PbSnHf2O6 (P4/mmm) (at 9 GPa) was studied in HSE06@PBE, where its computed smallest direct gap equals 3.022 eV.
Within PBEsol0, a sheet of As6SSe4Te4 (using the Sb6SSe4Te4 cell parameters) (remark: doubtful: a control may not isolate what it is meant to, or may not be quite as described) is found to have a computed smallest direct gap of 2.254 eV.
Within HSE06@PBE, a sheet of PbZrBr6 (-1.5% in-plane biaxial strain) is found to have a computed smallest direct gap of 4.018 eV.
Within PBE, ZnSnPAs (I212121) is found to have a computed smallest direct gap of 0.389 eV.
Cd4Mg2S3Se3 (P3m1) was studied in r2SCAN, where its computed smallest direct gap equals 1.596 eV.
In experiments on Al3GaO6 (alloy, R-3c), the band gap is 7.88 eV (film, XPS energy-loss onset). Al3GaO6 (R3) was studied in GW (G0W0 from PBE), where its computed smallest direct gap equals 7.420 eV.
When Cu2S (γ) is measured, the smallest direct gap is 1.83 eV (film, 300 K, transmission and reflection). Cu2S (Pn-3m) (-3% (001) biaxial strain) was studied in B3PW91, where its computed smallest direct gap equals 2.494 eV.
Within PBE, Cu2InGaS4 (I-4) (-1% (001) biaxial strain) is found to have a computed smallest direct gap of 0.363 eV.
A sheet of Sc2In2SeS3Te2 was studied in RPBE, where its computed smallest direct gap equals 0.354 eV.
Experimentally, Mo2Se3Te (alloy, P63/mmc) has an optical gap of 1.42 eV (1 layer, photoluminescence peak). Mo2Se3Te (P3m1) (biaxially strained by +1% in the (0001) plane, cell otherwise fixed) was studied in GW (G0W0 from PBE), where its computed smallest direct gap equals 1.377 eV.
Within HSEsol, HfSiO4 (P-6m2) (+1% (10-10) biaxial strain) is found to have a computed smallest direct gap of 6.339 eV.
Within GW (G0W0 from PBE), SrMg2N2 (P-3m1) (-1.2% (0001) biaxial strain) is found to have a computed smallest direct gap of 2.649 eV.
Within r2SCAN, SnGeO4 (P-421m) is found to have a computed smallest direct gap of 1.783 eV.
Measurements on AlIn3P4 (alloy, P63mc) find a band gap of 2.05 eV (nanostructure, 300 K, cathodoluminescence). AlIn3P4 (P-43m) was studied in HSE06@PBE, where its computed smallest direct gap equals 2.029 eV.
SnGe3O8 (Immm) (+1.2% uniaxial strain along [010]) was studied in HSE06@PBE, where its computed smallest direct gap equals 2.929 eV.
LaYH6O6 (P-6) was studied in MS2, where its computed smallest direct gap equals 4.063 eV.
SnSi3 (P3m1) was studied in rSCAN (remark: doubtful: the gap is so narrow that the bands may be crossed or inverted), where its computed smallest direct gap equals 0.365 eV.
In the lab, YTaO4 (C2/c) shows a band gap of 5.0 eV (transmittance). Within HSE06@PBE, M'-YTaO4 (P2/c) (Pc before optimization) is found to have a computed smallest direct gap of 6.372 eV.
tetragonal SiS2 (I-42d) was studied in HSE06, where its computed smallest direct gap equals 3.880 eV.
Sc2InBiO6 (Cm) was studied in HSE06, where its computed smallest direct gap equals 3.894 eV.
Within LDA+U, GeSi2O6 (C2) is found to have a computed smallest direct gap of 4.340 eV.
In the lab, unstrained AlSb (F-43m) shows a smallest direct gap of 2.22 eV (300 K, optical). AlSb (F-43m) (using the GaSb cell parameters) was studied in PBEsol, where its computed smallest direct gap equals 1.664 eV.
Within HSE06, AlTaO4 (Pbcn) (-0.8% (010) biaxial strain) is found to have a computed smallest direct gap of 5.017 eV.
SrLaGaO4 (I4mm) (-1.5% (110) biaxial strain) was studied in vdW-DF-cx, where its computed smallest direct gap equals 3.509 eV.
W3MoSe12 (P4) was studied in LDA, where its computed smallest direct gap equals 0.324 eV.
Within HSE06@PBE, a sheet of GeBiSbTe4 is found to have a computed smallest direct gap of 1.304 eV.
Cs3SbAsCl9 (P3m1) was studied in TPSS, where its computed smallest direct gap equals 2.714 eV.
Within r2SCAN, KNbO3 (C2/m) is found to have a computed smallest direct gap of 4.149 eV.
Within r²SCANh, ScAlN2 (P4/mmm) (+1% (110) biaxial strain) is found to have a computed smallest direct gap of 1.844 eV.
Within HSE06@PBE, PtH4 (I41md) (+1% biaxial strain in the (001) plane) is found to have a computed smallest direct gap of 3.643 eV.
LiAsNF (R3m) was studied in PBE+D3(BJ), where its computed smallest direct gap equals 2.413 eV.
SnSiO4 (Cmmm) (+1.5% (010) biaxial strain) was studied in PBE, where its computed smallest direct gap equals 1.522 eV.